Ga$_2$Al$_3$As$_3$Sb$_2$ (#44)
functional: DFT-PBEsol
volume: 25 Å³/atom

Ge7SSe5Te (R3m)
functional: DFT-PBEsol
volume: 22 Å³/atom

Pd$_4$Au$_4$Ge (#139)
functional: PET-OMat-S (machine-learned potential)
volume: 17 Å³/atom

BaAg$_2$Br$_8$ (#97)
functional: r2SCAN50+SOC
remark: doubtful: it relaxed to a cell whose proportions differ from the given one's by over 8%
volume: 34 Å³/atom

Hf$_2$Ga (#140)
functional: r2SCAN+rVV10+SOC
volume: 19 Å³/atom
expt.: volume 19.74 Å³/atom (diffraction)

HfSn3O8 (P2/m)
functional: DFT-r2SCAN
volume: 12 Å³/atom

Ga$_2$Al$_3$N$_5$ (#44), at a pressure of 10 GPa
functional: DFT-PBEsol
volume: 10 Å³/atom

NbRuN$_2$ (#26)
functional: DFT-PBEsol
volume: 11 Å³/atom